DFT results

formula	space group	case	functional	result	experiment
Pt3Zn3Sn2	Pmm2	Al substituting for Zn (site 1 of 2), 8.33% Al	DFT-r2SCAN	lattice parameter along the a axis 4.817 Å; lattice constant b 6.032 Å; c lattice constant 4.613 Å; avg. dopant–NN distance (12 neighbors) 2.895 Å; change in average atomic volume 0.424 %	-
TiTaC2	R-3m, #166	-	DFT-PBEsol	lattice parameter along the a axis 3.098 Å; c lattice constant 15.12 Å; calculated density 10.02 g/cm^3; average nearest-neighbour interatomic distance 2.182 Å; minimum atomic pair distance r_min 2.175 Å	-
γ-CuBr	F-43m, #216	-	DFT-PBE	lattice parameter along the a axis 5.726 Å; calculated density 5.076 g/cm^3; average nearest-neighbour interatomic distance 2.479 Å; mean Cu–neighbor distance (4 nearest neighbors) 2.479 Å	a = 5.69 Å (zinc blende, 300 K, X-ray diffraction), density 5.26 g/cm³ (sphalerite, shock-synthesized, metastable contracted cell)
AlB3P2As2	R3m	-	DFT (LDA)	lattice parameter along the a axis 3.413 Å; c lattice constant 34.27 Å	-
Ta2O5	Pbam	-	DFT-PBEsol	lattice parameter along the a axis 5.702 Å; lattice constant b 11.96 Å; c lattice constant 3.572 Å; calculated density 6.024 g/cm^3; average nearest-neighbour interatomic distance 1.864 Å; mean Ta–neighbor distance (5 nearest neighbors) 1.925 Å	Ta2O5 (phase not stated): density 8.2 g/cm³ (given as specific gravity)
BaPbHfZrO6	Pmmm, #47	-	DFT-PBEsol	lattice parameter along the a axis 4.150 Å; lattice constant b 5.866 Å; c lattice constant 5.867 Å; calculated density 8.256 g/cm^3; average nearest-neighbour interatomic distance 2.241 Å; mean Zr–neighbor distance (6 nearest neighbors) 2.082 Å	-
HfO2	Pca21	Nb substituting for Hf, 12.5% Nb	DFT-PBEsol	lattice parameter along the a axis 5.196 Å; lattice constant b 4.985 Å; c lattice constant 5.018 Å; avg. dopant–NN distance (7 neighbors) 2.112 Å; change in average atomic volume -0.472 %	-
ordered InTe0.5Se0.5	Cm, #8	-	r²SCAN+D3(BJ)	lattice parameter along the a axis 17.65 Å; lattice constant b 4.178 Å; c lattice constant 13.03 Å; calculated density 5.494 g/cm^3; average nearest-neighbour interatomic distance 2.710 Å; interaxial angle β in the conventional cell 124.6 degrees	-
Ta2NbN3	P-62c, #190	point defect Hf_{Ta} (6-fold site), 1 out of 12	DFT-PBEsol	lattice parameter along the a axis 5.192 Å; c lattice constant 5.805 Å; avg. dopant–NN distance (6 neighbors) 2.196 Å; change in average atomic volume 0.530 %	-
ordered Hf0.5Ti0.5C	R-3m, #166	-	DFT-r2SCAN	lattice parameter along the a axis 3.182 Å; c lattice constant 15.51 Å	-
MgCdSTe	P3m1	under +1% of biaxial strain in the (0001) plane (on the ordered crystal's own axes)	DFT-PBE	lattice parameter along the a axis 4.427 Å; c lattice constant 7.090 Å	-
Sb2SeTe2	-	free-standing 2D crystal	DFT-PBEsol	lattice parameter along the a axis 4.157 Å; thickness t measured between outermost atomic centres 7.223 Å	-
MnSiO4	Cmmm, #65	-	DFT-PBE	lattice parameter along the a axis 6.167 Å; lattice constant b 6.187 Å; c lattice constant 2.754 Å	-
BiSbSeTe2	Cm	-	DFT-PBE	lattice parameter along the a axis 21.20 Å; lattice constant b 4.299 Å; c lattice constant 7.450 Å; calculated density 6.553 g/cm^3; average nearest-neighbour interatomic distance 2.983 Å; interaxial angle β in the conventional cell 97.10 degrees	-
NiAl5	Cmmm, #65	-	DFT-PBE	lattice parameter along the a axis 3.892 Å; lattice constant b 11.81 Å; c lattice constant 3.913 Å	-
rock-salt LiF	-	point defect Zn_{Li}, 1 out of 27	DFT-PBEsol	lattice parameter along the a axis 4.061 Å; avg. dopant–NN distance (6 neighbors) 2.213 Å; change in average atomic volume 4.004 %	-
PdNi2	Immm	-	DFT-PBEsol	lattice parameter along the a axis 2.605 Å; lattice constant b 3.523 Å; c lattice constant 7.776 Å; calculated density 10.42 g/cm^3; average nearest-neighbour interatomic distance 2.513 Å; minimum atomic pair distance r_min 2.497 Å	-
Mg2TiSiO6	R3, #146	point defect In_{Si}, 1 out of 4	DFT-PBEsol	lattice parameter along the a axis 4.988 Å; c lattice constant 13.78 Å; avg. dopant–NN distance (6 neighbors) 2.127 Å; change in average atomic volume 4.342 %	-
LaB5C	P4mm, #99	-	DFT-PBE	lattice parameter along the a axis 4.166 Å; c lattice constant 3.952 Å	-
VFe2Al	Fm-3m	-	DFT-PBEsol	lattice parameter along the a axis 5.640 Å; calculated density 7.021 g/cm^3; average nearest-neighbour interatomic distance 2.442 Å; minimum atomic pair distance r_min 2.442 Å	a = 5.761 Å (L2_1)
WAlN2	P3m1, #156	point defect Co_{Al}, x_Co = 25%	DFT-PBEsol	lattice parameter along the a axis 2.990 Å; c lattice constant 5.650 Å; avg. dopant–NN distance (4 neighbors) 1.847 Å; change in average atomic volume -0.894 %	-
WVC2	Pmm2	-	DFT-PBE	lattice parameter along the a axis 2.778 Å; lattice constant b 2.880 Å; c lattice constant 4.981 Å	-
ordered HgSe0.5Te0.5	R3m, #160	-	DFT-PBEsol	lattice parameter along the a axis 4.481 Å; c lattice constant 21.93 Å	-
HfZr2Ti2N5	C2/m	-	DFT-PBEsol	lattice parameter along the a axis 10.38 Å; lattice constant b 3.123 Å; c lattice constant 7.650 Å; interaxial angle β in the conventional cell 119.5 degrees	-
NaSb3F10	P63, #173	-	DFT-PBE	lattice parameter along the a axis 8.405 Å; c lattice constant 8.112 Å	a = 8.285, c = 7.6 Å (diffraction)
MgLiP	P-62m	-	DFT-PBE	lattice parameter along the a axis 6.548 Å; c lattice constant 3.854 Å	-
NbMoS3Se	P3m1, #156	point defect Cl_{S} (site 2 of 6), x_Cl = 16.7%	r²SCAN+D3(BJ)	lattice parameter along the a axis 3.282 Å; c lattice constant 24.89 Å; avg. dopant–NN distance (3 neighbors) 2.566 Å; change in average atomic volume 0.672 %	-
HfWO4	Cmmm	-	DFT-PBEsol	lattice parameter along the a axis 6.766 Å; lattice constant b 6.937 Å; c lattice constant 3.025 Å	-
InAlO3	R32, #155	point defect Cd_{Al}, x_Cd = 25%	DFT-PBE	lattice parameter along the a axis 5.312 Å; c lattice constant 14.14 Å; avg. dopant–NN distance (6 neighbors) 2.298 Å; change in average atomic volume 5.891 %	-
V3B4	Immm	-	DFT-PBEsol	lattice parameter along the a axis 2.965 Å; lattice constant b 3.016 Å; c lattice constant 13.14 Å; calculated density 5.541 g/cm^3; average nearest-neighbour interatomic distance 1.949 Å; minimum atomic pair distance r_min 1.725 Å	a = 2.986, b = 3.03, c = 13.18 Å (diffraction, on the paper's own axes), density 5.46 g/cm³ (X-ray)
ScInSi2O7	C2, #5	-	DFT-r2SCAN	lattice parameter along the a axis 6.591 Å; lattice constant b 8.567 Å; c lattice constant 4.700 Å	-
In2GaAsSb2	Imm2, #44	-	DFT-r2SCAN	lattice parameter along the a axis 4.008 Å; lattice constant b 5.828 Å; c lattice constant 12.83 Å; calculated density 6.848 g/cm^3; average nearest-neighbour interatomic distance 2.828 Å; minimum atomic pair distance r_min 2.668 Å	-